[PET-OMat-S (machine-learned potential)] CeIr2P2 (space group I4/mmm): V/N = 16.3 Å^3/atom
[DFT (r2SCAN)] scandium tin oxide Sc2Sn2O7 (space group C2/m, no. 12): V/N = 14.5 Å^3/atom
[DFT (LDA)] InBAl2N4 (space group P3m1, no. 156): V/N = 10.3 Å^3/atom
[AM05] BaSnZrTiO6 (space group P4mm, no. 99): V/N = 13.9 Å^3/atom
[DFT (r2SCAN)] MnCr2SiSe6 (space group R3): V/N = 20.5 Å^3/atom
[PET-MAD-S 1.6 (machine-learned potential)] intermetallic PdAgSn (space group P4mm, no. 99), at 4 gigapascals: V/N = 17.6 Å^3/atom
[DFT-PBEsol] TbTeF (space group P4/nmm): V/N = 20.3 Å^3/atom
[PET-OMat-S (machine-learned potential)] intermetallic TiNi3AlGa (space group Pmm2, no. 25) (remark: doubtful): V/N = 12.6 Å^3/atom
[MACE-MPA-0+D3(BJ) (machine-learned potential)] rock-salt YN, -1.5% (111) biaxial strain: V/N = 14.2 Å^3/atom; vs observed: unstrained YN (Fm-3m): volume = 14.65 Å³/atom (diffraction)
[DFT-PBEsol] In2CS (space group P-4m2, no. 115): V/N = 20.4 Å^3/atom
[DFT (LDA)] TiS (space group P-6m2): V/N = 14.0 Å^3/atom; vs observed: TiS (R-3m): volume = 14.86 Å³/atom (diffraction)
[MACE-MPA-0 (machine-learned potential)] lutetium bismuth oxide LuBiO3 (space group R3c, no. 161): V/N = 15.4 Å^3/atom
[Tersoff (force field)] wurtzite ZnO (space group P63mc, no. 186), -2.4% (10-10) biaxial strain: V/N = 11.6 Å^3/atom; vs observed: unstrained ZnO (P63mc): volume = 11.80 Å³/atom (diffraction)
[DFT (r2SCAN)] calcium iridium zinc carbide Ca2IrZnC (space group P4/mmm, no. 123), at 5 gigapascals: V/N = 18.8 Å^3/atom
[BEEF-vdW] La6Sn3O2 (space group I4/mmm): V/N = 29.7 Å^3/atom
[rVV10] C14H8ClNO2 (space group P212121, no. 19), at 1.5 gigapascals: V/N = 9.5 Å^3/atom; vs observed: C14H8ClNO2 (P212121) at ambient pressure: volume = 10.99 Å³/atom (294 K, diffraction)
[DFT-PBEsol] TaTiIr10 (space group Pmmm), +1% biaxial strain in the (001) plane: V/N = 14.4 Å^3/atom
[PET-OMat-S (machine-learned potential)] ordered In0.8Al0.2As (space group Cm, no. 8): V/N = 28.3 Å^3/atom
[rVV10] TlCrO2Cl2 (space group Pmm2, no. 25), ferromagnetic (100) sheets with alternating magnetization: V/N = 18.6 Å^3/atom
[hybrid DFT (HSE06)] TaGeW2Si2 (space group Amm2, no. 38), at 10 gigapascals: V/N = 14.3 Å^3/atom
[r2SCAN+D3(BJ)-ATM] Al2Si2S5O (space group Cm, no. 8): V/N = 17.4 Å^3/atom
[PET-MAD-S 1.6 (machine-learned potential)] Mo2TiSiC4 (space group P3m1): V/N = 12.2 Å^3/atom
[hybrid DFT (HSE06)] wurtzite-stannite Cu2HgGeS4 (space group Pmn21, no. 31): V/N = 20.2 Å^3/atom; vs observed: Cu2HgGeS4 (I-42m): volume = 19.84 Å³/atom (diffraction)
[DFT-PBEsol] HMnOBr (space group Cmc21, no. 36): V/N = 14.1 Å^3/atom